DFT-PBEsol gives AlGa2N3 in Imm2 (+1% biaxial strain in the (001) plane) an E(ε) − E(0) of 1.751 meV atom⁻¹ and an average in-plane normal stress (+ tensile, − compressive) of 2.523 GPa. rSCAN gives ruthenium manganese oxide (RuMnO4) in Cmmm (remark: doubtful: it includes the strain energy of another functional's geometry) a formation enthalpy of -1.63 eV atom⁻¹. DFT-r2SCAN predicts that ZnCd5Te6 in P31m has an electron band mass of 0.10 mₑ. PBEsol+D3 predicts that CdHgSSe in P3m1 has a mean atomic volume of 25.6 Å³/atom. PET-MAD-S 1.6 (machine-learned potential) predicts that Ag2CdSiSe4 in I-4 has a lowest zone-centre optic mode frequency (negative when imaginary) of 19.25 cm⁻¹. DFT-PBE predicts that Rb2NaBiCl6 in P4/mmm (-1% biaxial strain in the (001) plane) has a mean atomic volume of 33.6 Å³/atom. DFT-PBEsol gives cerium zinc copper oxide (CeZnCuO4) in I4mm a mean atomic volume of 11.9 Å³/atom. DFT-PBE gives GdCo4B4 in P42/nmc a magnetization M of 0.80 μB per atom. Measurements on CoSi2 (Fm-3m) find a volume of 12.87 Å³/atom (diffraction). DFT-PBE predicts that fluorite-type cobalt disilicide has a mean atomic volume of 12.8 Å³/atom. PBE+D3(BJ) gives Re2S3Se in P3m1 a density of states at the Fermi energy of 0.864 states/eV per atom, a polycrystalline shear modulus in the Voigt-Reuss-Hill approximation of 30.55 GPa, a Hill Young's modulus EH of 76.22 GPa, an elastic tensor component C11 of 108.2 GPa, an elastic tensor component C12 of 14.08 GPa and an elastic tensor component C13 of 34.17 GPa. SevenNet-0 (machine-learned potential) predicts that AgBi2S3Br in P21/m has a mean atomic volume of 24.8 Å³/atom. DFT-PBEsol gives Sc2InN3 in P-3m1 a lowest zone-centre optic mode frequency (negative when imaginary) of 119.8 cm⁻¹, a ⟨ε∞⟩ of 9.521 and a mean long-wavelength refractive index of 3.086.